Computed values

Calculations on InB2As3 (space group Imm2, #44) with r²SCAN yield an average volume per atom of 17.7 A^3/atom.
Calculations on Zr2CrMn2Fe (space group C2/m, #12) with r²SCAN+rVV10 (remark: doubtful) yield a heat of formation of -0.13 eV per atom.
Calculations on LaNi2Sn (space group R-3m, #166) with PBEsol yield an electronic density of states near the Fermi level (within about 0.2 eV) of 0.823 states/eV per atom, a ⟨vF⟩ of 3.666 10⁵ m/s, a VRH shear modulus G of 34.81 GPa, a VRH Young's modulus of 92.09 GPa, an elastic constant C11 of 163.9 GPa and an elastic constant C12 of 75.09 GPa.
Calculations on MgCdHg2S4 (space group I-42m) (on the lattice of MgCdHg2Se4) with PBEsol yield a calculated band-gap energy of 0.41 eV.
Calculations on NaCaTeI (space group R3m, #160) with PBEsol yield an incompressibility of 22 GPa.
Calculations on Hf2TaSe3Te3 (space group P3m1) (-3% biaxial strain in the (0001) plane) with rVV10 yield an average volume per atom of 26.1 A^3/atom.
With AK13, we obtain for NbIrGe (space group F-43m) (on the lattice of NbIrSn) a calculated direct band gap of 1.284 eV.
With r²SCAN+D3(BJ), we obtain for ordered In1.5Al0.5S3 (space group Cm, #8) an average volume per atom of 22.4 A^3/atom.
Calculations on Li2MgGeSe3S (space group P1, #1) with r²SCAN yield a mass per unit volume of 3.355 g/cm3, a ⟨dNN⟩ of 2.366 Å, an a-axis length of 5.841 Å, a b-axis lattice constant of 5.884 Å, a lattice constant c of 6.829 Å and an avg. distance from S to its 4 NNs of 2.401 Å.
With PBEsol, we obtain for W8Al3C (space group P422, #89) a calculated band-gap energy of 0.00 eV.
Calculations on YScAuAg (space group F-43m, #216) with HSE06 yield an electronic density of states near the Fermi level (within about 0.2 eV) of 0.518 states/eV per atom and a ⟨vF⟩ of 5.796 10⁵ m/s.
With PBEsol, we obtain for ordered AlP0.6As0.4 (space group R3m, #160) an incompressibility of 81 GPa.
Calculations on post-perovskite magnesium metagermanate (+0.5% biaxial strain in the (100) plane) with PBEsol yield a lowest zone-centre optic mode frequency (negative when imaginary) of 120.8 cm⁻¹, a one-third of the trace of the high-frequency dielectric tensor of 4.032 and a direction-averaged n(0) of 2.008. Experiment gives unstrained MgGeO3 (phase not stated) a refractive index of 1.759 (at 589 nm, greatest principal value).
Calculations on Zn4Cd2Te5Se (space group Cm, #8) with Stillinger-Weber (force field) yield an incompressibility of 53 GPa.
With PBEsol, we obtain for BaZrN2 (space group P4/nmm, #129) (at 12 GPa) an average volume per atom of 16.2 A^3/atom.
Calculations on BaCaZnBi2 (space group Cmc21, #36) with r²SCAN yield an a-axis length of 4.770 Å, a b-axis lattice constant of 18.61 Å, a lattice constant c of 7.521 Å, a mass per unit volume of 6.575 g/cm3, a ⟨dNN⟩ of 3.063 Å and a smallest first-neighbour distance of calcium of 3.223 Å.
With PBEsol, we obtain for Na2LiBi (space group P63/mmc, #194) (on the lattice of Na2LiSb) (remark: doubtful: the gap is so narrow that the bands may be crossed or inverted) a calculated direct band gap of 0.100 eV.
Calculations on zinc cyanamide (ZnCN2) (space group R-3m, #166) (-0.8% biaxial strain in the (11-20) plane) with vdW-DF-cx yield an E_strain of 1.283 meV/atom and an average in-plane stress (tensile positive) of -2.401 GPa.
Calculations on SrPd2Au4 (space group I4/mmm, #139) with WC (remark: doubtful: it includes the strain energy of another functional's geometry) yield a heat of formation of -0.41 eV per atom.
With HSE06, we obtain for BaTa2P2 (space group I4/mmm) a heat of formation of -0.89 eV per atom.
With SG4, we obtain for titanium (Ti) (space group P6/mmm, #191) (+1.2% uniaxial strain along [1-100]) an average volume per atom of 16.6 A^3/atom. Experiment gives unstrained Ti (P63/mmc) a volume of 17.64 Å³/atom (diffraction).
With HSE06+BSE, we obtain for calcium peroxide (CaO2) (space group Pna21, #33) (-3% biaxial strain in the (001) plane) an Eb (lowest direct exciton) of 2.518 eV, a lowest dipole-allowed exciton energy of 5.115 eV and a refractive index at 589 nm including excitonic effects of 1.879. Experimentally, unstrained CaO2 (tetragonal, I4/mmm) has a refractive index of 1.895 (at 589 nm).
With r²SCAN, we obtain for In4AsBi3 (space group P-43m, #215) a mass per unit volume of 6.726 g/cm3, a ⟨dNN⟩ of 2.785 Å, an a-axis length of 6.594 Å and a mean In-site bond distance (CN = 4) of 2.857 Å.
Calculations on AgGaGeSeS3 (space group P1, #1) with LDA (remark: doubtful: it includes the strain energy of another functional's geometry) yield a heat of formation of -0.45 eV per atom.
Calculations on beta-Mg2P2O7 (space group C2/m) with HSE06 yield a calculated band-gap energy of 7.49 eV.
Calculations on indium vanadate (InVO4) (space group Cmcm, #63) (+2.25% shear strain between [010] and [001]) with PBEsol yield a calculated direct band gap of 3.131 eV.
With r²SCAN, we obtain for CoPd5 (space group P-62m, #189) (remark: doubtful: the result may have an error that comes from the set-up or the analysis; without LO-TO splitting) a highest phonon wavenumber at q = 0 (without LO–TO splitting) of 196 cm⁻¹.
Calculations on Ba3ZnO (space group Pm-3m, #221) with HSE06 (remark: doubtful: it includes the strain energy of another functional's geometry) yield a heat of formation of -1.02 eV per atom.
Calculations on Hf2ZnN (space group P63/mmc, #194) with HSE06 yield an average volume per atom of 15.7 A^3/atom.
Calculations on Ta2WGe2Si4 (space group C222, #21) with HSE06 yield an electronic density of states near the Fermi level (within about 0.2 eV) of 0.150 states/eV per atom.
With PBEsol, we obtain for Ga3Al2As4Sb (space group Imm2, #44) a heat of formation of -0.29 eV per atom.
With r²SCAN, we obtain for Ba4ZnCuO6 (space group C2/m, #12) a heat of formation of -2.26 eV per atom.